DFT results

Q: What does MACE-MPA-0 (machine-learned potential) give for WCoGe2Si2 (space group P4/mmm)?
A: The volume is 13.6 Å³ per atom.

Q: What does DFT-PBEsol give for ScHfMo2Ga2 (space group Amm2) ([010] axis strained uniaxially by +1.5%)?
A: The volume is 17.2 Å³ per atom.

Task: estimate the PET-OMat-S (machine-learned potential) result for ZrSnSe4 (space group Cmmm).
Answer: volume 27.8 Å³ per atom

Task: estimate the DFT-PBEsol result for InWO3 (space group Pm-3m) (-0.75% uniaxial strain along [001]).
Answer: volume 12.4 Å³ per atom

Q: What does DFT (LDA) give for Ge3C (space group R3m)?
A: The volume is 16.3 Å³ per atom.

Q: What does r²SCAN+rVV10 give for PbTeO3 (space group P2_1/m)?
A: The volume is 17.0 Å³ per atom.
When PbTeO3 (C2/c) is measured, the volume is 17.46 Å³/atom (295 K, diffraction).

Q: What does DFT-PBEsol give for Y2TaNbO8 (space group C2) (biaxially strained by -1% in the (001) plane)?
A: The volume is 11.9 Å³ per atom.

Q: What does PBE+D3(BJ) give for In4Se3S (space group Pm)?
A: The volume is 28.4 Å³ per atom.

Q: What does DFT-PBEsol give for rutile MoO2 (space group P4_2/mnm)?
A: The volume is 11.3 Å³ per atom.
As measured, it has a volume of 11.02 Å³/atom (diffraction).

Q: What does DFT-PBE give for VNbCN (space group P3m1)?
A: The volume is 9.9 Å³ per atom.

Q: What does AM05 give for 4H-ZnS (space group P6_3mc) (biaxially strained by -0.8% in the (0001) plane)?
A: The volume is 19.0 Å³ per atom.
Measurements on unstrained ZnS (4-layer polytype, P63mc) find a volume of 19.81 Å³/atom (diffraction).

Task: estimate the PET-OMat-S (machine-learned potential) result for Li6MnO4 (space group P6_3mc).
Answer: volume 9.7 Å³ per atom

Task: estimate the DFT (LDA) result for AuTlAsCl (space group P3m1) (under an applied pressure of 2 GPa).
Answer: volume 26.7 Å³ per atom

Q: What does DFT-PBE give for NaLiTaNbO6 (space group R3) ([1-100] axis strained uniaxially by -0.5%)?
A: The volume is 11.7 Å³ per atom.

Q: What does DFT-PBEsol give for D022 TaAl3?
A: The volume is 15.6 Å³ per atom.
In the lab, it shows a volume of 15.75 Å³/atom (293 K, diffraction).

Task: estimate the DFT-PBEsol result for LuGaN2 (space group R-3m).
Answer: volume 11.2 Å³ per atom

Task: estimate the SCAN result for Cu2TlTe2 (space group I4/mmm).
Answer: volume 24.4 Å³ per atom

Q: What does DFT-r2SCAN give for CsCl-type YAu?
A: The volume is 23.1 Å³ per atom.
In the lab, it shows a volume of 22.54 Å³/atom (diffraction).

Q: What does DFT-PBE give for PtNiAlAs (space group Pmn2_1) (biaxially strained by -0.75% in the (001) plane)?
A: The volume is 15.1 Å³ per atom.

Q: What does DFT-PBEsol give for polar orthorhombic ZrO2?
A: The volume is 11.1 Å³ per atom.
In the lab, it shows a volume of 11.28 Å³/atom (diffraction).

Q: What does rev-vdW-DF2 give for TaMoS2Se2 (space group P3m1) (biaxially strained by +3% in the (0001) plane)?
A: The volume is 21.1 Å³ per atom.

Q: What does DFT-r2SCAN give for GeSi7 (space group P-43m)?
A: The volume is 20.4 Å³ per atom.

Q: What does PET-MAD-S 1.6 (machine-learned potential) give for Sn2GeSi (space group C2/m) (biaxially strained by +3% in the (100) plane)?
A: The volume is 29.0 Å³ per atom.

Q: What does DFT (LDA) give for PbCaTi2O6 (space group P4/mmm)?
A: The volume is 11.4 Å³ per atom.

Q: What does DFT-PBE give for Li2MnCoP2 (space group P-4m2) (biaxially strained by +0.5% in the (001) plane)?
A: The volume is 13.5 Å³ per atom.

Task: estimate the DFT-PBE result for ZnTe (space group F-43m) (biaxially strained by -0.75% in the (001) plane).
Answer: volume 29.3 Å³ per atom
In experiments on unstrained ZnTe (F-43m), the volume is 28.22 Å³/atom (diffraction).

Q: What does DFT-r2SCAN give for Pd2CuAl (space group P-6m2) (under an applied pressure of 4 GPa)?
A: The volume is 13.8 Å³ per atom.

Q: What does PET-OMAD-S (machine-learned potential) give for γ-Ge3N4 (space group Fd-3m) ([110] axis strained uniaxially by +1%)?
A: The volume is 10.0 Å³ per atom.

Q: What does DFT (LDA) give for Pb2HfO4 (space group I4/mmm) (under an applied pressure of 4 GPa)?
A: The volume is 14.6 Å³ per atom.

Q: What does DFT-PBEsol give for FeB-type YPt (space group Pnma) ([001] axis strained uniaxially by +1.2%)?
A: The volume is 21.5 Å³ per atom.

Q: What does DFT-PBE give for hcp Ir (biaxially strained by -1% in the (0001) plane)?
A: The volume is 14.4 Å³ per atom.
In experiments on unstrained Ir (Fm-3m), the volume is 14.15 Å³/atom (diffraction).

Q: What does PET-MAD-S 1.6+D3(BJ) (machine-learned potential) give for BiSb3SeTe5 (space group R3m) ([1-100] axis strained uniaxially by +1.5%)?
A: The volume is 32.4 Å³ per atom.